| Formula | Symmetry | Case | Theory | Remark | Result | experiment |
|---|---|---|---|---|---|---|
| GeN8Si5 | Pm | +2.4% uniaxial deformation along [010], cell otherwise fixed | GGA-PBEsol | - | hole effective mass (harmonic mean over directions) 1.028 m0; energy relative to the unstrained structure 9.377 meV/atom; uniaxial normal stress (compression negative) 11.50 GPa | - |
| GeSi9C2 | P3m1 | +0.75% biaxial strain in the (0001) plane | GFN1-xTB (tight binding) | - | electronic density of states near the Fermi level (within about 0.4 eV) 0.068 states/eV per atom; energy relative to the unstrained structure 1.111 meV/atom; average in-plane normal stress (+ tensile, − compressive) 1.322 GPa | - |
| BAs (boron arsenide) | P6_3/mmc | -1.5% biaxial strain parallel to (0001) | LDA | - | energy relative to the unstrained structure 12.63 meV/atom; average in-plane normal stress (+ tensile, − compressive) -7.849 GPa | - |
| Fe6NiPd | P4/mmm | - | GGA-PBEsol | - | magnetic moment per atom 2.12 Bohr magnetons per atom | - |
| AlInN2 | P3m1 | 10 GPa | GGA-PBE | - | calculated energy gap 1.15 eV | Al0.5In0.5N (alloy, wurtzite, P63mc): optical gap = 2.56 eV (film, sputtered on sapphire, degenerate n-type 10^20-10^21 cm-3, Burstein-Moss shifted) |
| siderite (iron carbonate) | R-3c | -1.6% biaxial strain parallel to (0001) | LAK | - | calculated energy gap 0.00 eV | - |
| Br3Ge2I3Rb2 | Cm | in the Cs2Ge2Br3I3 lattice | GGA-PBEsol | - | hole effective mass (harmonic mean over directions) 0.056 m0 | - |
| AgAuO4Sc2 | P-6m2 | - | MACE-MPA-0 (machine-learned potential) | - | lowest zone-center optical phonon frequency (negative if imaginary) 43.02 cm^-1 | - |
| gamma-titanium aluminide | - | 3 GPa | GGA-PBEsol | - | electronic density of states near the Fermi level (within about 0.2 eV) 0.895 states/eV per atom; Fermi velocity averaged over the Fermi surface 3.718 10⁵ m/s | - |
| titanium dioxide(B) | C2/m | -0.8% biaxial strain parallel to (001) | Buckingham (force field) | - | volume per atom 11.8 A^3/atom | unstrained TiO2 (P42/mnm): volume = 10.38 Å³/atom (diffraction) |
| N2TiZr | P4/mmm | -1.2% biaxial strain parallel to (001) | GGA-PBEsol | - | electronic density of states near the Fermi level (within about 0.2 eV) 0.418 states/eV per atom; Fermi velocity averaged over the Fermi surface 7.156 10⁵ m/s | - |
| InGa2AlO6 | Cm | -0.75% biaxial strain in the (010) plane | SevenNet-l3i5 (machine-learned potential) | - | volume per atom 11.5 A^3/atom | - |
| Cd2HgSeTe2 | Imm2 | - | PET-MAD-S 1.6+D3(BJ) (machine-learned potential) | - | volume per atom 32.6 A^3/atom | - |
| CNbSiSn | P3m1 | - | GGA-PBE | - | electronic density of states near the Fermi level (within about 0.2 eV) 0.837 states/eV per atom | - |
| Ge3Pb | P3m1 | in the SnGe3 lattice | LDA | - | electronic density of states near the Fermi level (within about 0.2 eV) 0.168 states/eV per atom; Fermi velocity averaged over the Fermi surface 4.630 10⁵ m/s | - |
| GeS2Se2Sn | - | sheet | GGA-PBE | - | lowest zone-center optical phonon frequency (negative if imaginary) 74.66 cm^-1 | - |
| AlNi2Sb | P4mm | - | MACE-MPA-0 (machine-learned potential) | - | lowest zone-center optical phonon frequency (negative if imaginary) 69.75 cm^-1 | - |
| S2Se2TeZn5 | R3m | -0.8% biaxial strain parallel to (0001) | PET-OMat-S (machine-learned potential) | - | energy relative to the unstrained structure 1.028 meV/atom; average in-plane normal stress (+ tensile, − compressive) -0.912 GPa | - |
| GaN2Sc | P4/mmm | 12 GPa | SevenNet-0 (machine-learned potential) | - | volume per atom 10.2 A^3/atom | - |
| Al2RhRu | P4/mmm | under uniaxial strain of +1% in the [110] direction | GGA-PBE | - | electronic density of states near the Fermi level (within about 0.2 eV) 0.443 states/eV per atom; Fermi velocity averaged over the Fermi surface 5.085 10⁵ m/s; energy relative to the unstrained structure 1.218 meV/atom; uniaxial normal stress (compression negative) 2.850 GPa | - |
| Fe2Si (diiron silicide) | P6_3/mmc | - | GGA-PBEsol | - | volume per atom 10.8 A^3/atom | - |
| C2ScTa | Fd-3m | - | r²SCAN | doubtful: it includes the strain energy of another functional's geometry | formation energy -0.89 eV atom⁻¹ | - |
| L11 CuNi | - | -1% biaxial strain parallel to (0001) | PET-OMat-S (machine-learned potential) | - | volume per atom 11.0 A^3/atom | - |
| CoS4Sn2Zn | P4/mmm | - | GGA-PBEsol | - | formation energy -0.17 eV atom⁻¹ | - |
| BaSrZr2O6 | R3m | - | LDA | - | calculated energy gap 3.33 eV | - |
| Ga3Al2N3Sb2 | R3m | - | GGA-PBEsol | - | electronic density of states near the Fermi level (within about 0.2 eV) 0.203 states/eV per atom | - |
| Ga3AlAs4 | P3m1 | at 3 GPa | LDA | - | volume per atom 21.4 A^3/atom | - |
| AsGa2P | Pmn2_1 | - | LDA | without LO-TO splitting | highest-frequency Γ mode without LO–TO splitting 373 cm^-1 | - |
| CuMgSSe | P3m1 | - | vdW-DF-cx | - | formation energy -0.69 eV atom⁻¹ | - |
| AlGaN2 | P3m1 | -1.5% uniaxial strain along [1-100], other dimensions held | GGA-PBE | - | hole effective mass (harmonic mean over directions) 0.593 m0; energy relative to the unstrained structure 2.761 meV/atom; uniaxial normal stress (compression negative) -5.335 GPa | - |
| RuNi3 | Pmmn | +3.38% shear strain between [001] and [100] | GGA-PBEsol | - | average nearest-neighbor distance 2.459 Å; shortest center-to-vertex distance in the Ru coordination polyhedron 2.471 Å; first-shell Ru bond distance (max.) 2.532 Å | - |
| Be (beryllium) | P6_3/mmc | 16 GPa | GGA-PBEsol | - | product of resistivity and electron mean free path along the c direction 24.52 10⁻¹⁶ Ω m² | - |